formula  space group  case  method  atomic volume [A^3/atom]  measured
delafossite CuAlO₂  R3̄m  -  DFT-PBE  10  volume 10.04 Å³/atom (diffraction)
ordered Hf₀.₅Zr₀.₅O₂  Pc  under 16 GPa pressure  DFT (r2SCAN)  11  -